Within DFT-LDA, NiPdGeSi [Pm] (SL with (m, n) = (1, 1)) is found to have a mean density of states in a window of roughly ±0.4 eV centred on E_F of 0.323 states/eV per atom. NbW2CrAs2 [P4mm] was studied in GGA-PBE, where its mean density of states in a window of roughly ±0.4 eV centred on E_F equals 0.602 states/eV per atom. Within PW91, InMnO3 [P63/mmc] (remark: not the ground state) is found to have a mean density of states in a window of roughly ±0.4 eV centred on E_F of 0.143 states/eV per atom, an electron spin polarization in an energy window around E_F of 45.80 % and a maximum local spin moment of 3.867 μB. In experiments on InMnO3 (P63cm), the ordered moment is 3.25 μB (for Mn, at 1.5 K, by neutron diffraction, on a powder). Within LDA (VWN), Zr4C2SeS [P-3m1] (SL with (m, n) = (2, 2)) (remark: doubtful: differences from other cells or methods may come from unequal k-meshes, smearings or other settings) is found to have a mean density of states in a window of roughly ±0.4 eV centred on E_F of 0.232 states/eV per atom.